YAu2Si2 (yttrium gold silicide) (I4/mmm) by r²SCAN+rVV10 → volume 18.2 Å^3/atom
Ba-Au-Ni-Ga compound BaAuNiGa (R3m) by PBEsol → volume 23.0 Å^3/atom
NbMo2SiC4 (P3m1) by PBEsol → volume 12.1 Å^3/atom
Mg3BN3 (P63/mmc), at 4 GPa by r²SCAN → volume 11.9 Å^3/atom; vs lab value: Mg3BN3 (P63/mmc) at ambient pressure: volume 12.46 Å³/atom (diffraction)
Cs4Li4Te3S (I4mm) by PBEsol → volume 31.8 Å^3/atom
Nb2TaMo (C2/m) by PET-MAD-S 1.6 (machine-learned potential) → volume 17.5 Å^3/atom
A15 Ta3Au (Pm-3n) by optB88-vdW → volume 17.9 Å^3/atom; vs lab value: volume 17.78 Å³/atom (diffraction)
AsSeCl (P21/m) by rVV10 → volume 25.2 Å^3/atom
BaCuGaSi2 (barium copper gallium silicide) (I-4m2) by HSE06 → volume 19.9 Å^3/atom
ordered Cd0.25Hg0.75Te (I-42m), at 3 GPa by BEEF-vdW → volume 35.1 Å^3/atom
Nb2GaC MAX phase (P63/mmc), +2.4% biaxial strain in the (11-20) plane by OFR2 → volume 14.7 Å^3/atom
Rb2AgRhF6 (rubidium silver rhodium fluoride) (Fm-3m) by rev-vdW-DF2 → volume 16.5 Å^3/atom
NaRbSe (sodium rubidium selenide) (P4/nmm) by rMS-RPBEl → volume 38.4 Å^3/atom
Li2ZnSnS2Se2 (C2) by ωB97X → volume 23.0 Å^3/atom
Ga5Al3Sb4As4 (Amm2) by r²SCAN → volume 25.9 Å^3/atom
Mg-Pt-Zn compound MgPtZn (Amm2) by r²SCAN+SOC → volume 15.1 Å^3/atom
NiPdZn2As2 (nickel palladium zinc arsenide) (P-4m2), uniaxially strained by -0.75% along [100] by PET-OMat-S (machine-learned potential) → volume 16.6 Å^3/atom
AlTe (R3m) by MACE-MPA-0+D3(BJ) (machine-learned potential) → volume 30.7 Å^3/atom
PdAgO2 (palladium silver oxide) (Pmmm), -2% (001) biaxial strain by LAK → volume 14.1 Å^3/atom
In4BAs2PSb2 (Cm), -2.4% (001) biaxial strain by PBEsol → volume 25.6 Å^3/atom
hexagonal-diamond germanium by r²SCAN-L → volume 23.3 Å^3/atom; vs lab value: Ge (Fd-3m): volume 22.64 Å³/atom (298 K, diffraction)
CdZn2SSe2 (Cm), uniaxially strained by +1% along [100] by rev-vdW-DF2 → volume 24.2 Å^3/atom
MgZnPtO4 (Imma) by mBEEF → volume 11.0 Å^3/atom
BaCa3SbTe2Cl (Immm) by AM05 → volume 33.7 Å^3/atom
HfSeS4 (P-1) by vdW-DF3-opt2 → volume 21.7 Å^3/atom
AlAu (P-3m1), 4 + 4 superlattice by SCAN+rVV10 → volume 16.6 Å^3/atom
Mg-Y-Zn-Pb compound MgYZn2Pb (I-4m2) by r²SCAN-L → volume 21.6 Å^3/atom
ScCo2CSi (Fmm2) by r²SCAN+rVV10 → volume 11.0 Å^3/atom
Ta-Pt compound TaPt (Cmcm), +3% (010) biaxial strain by LDA → volume 16.5 Å^3/atom
ZrTiPt2Si2 (P-4m2), -0.8% biaxial strain in the (100) plane by r²SCAN+D3(BJ) → volume 17.5 Å^3/atom
FrAuS (Cmcm) by r²SCAN → volume 35.8 Å^3/atom
B2PAs (P-4m2), -0.75% (100) biaxial strain by PBEsol → volume 12.3 Å^3/atom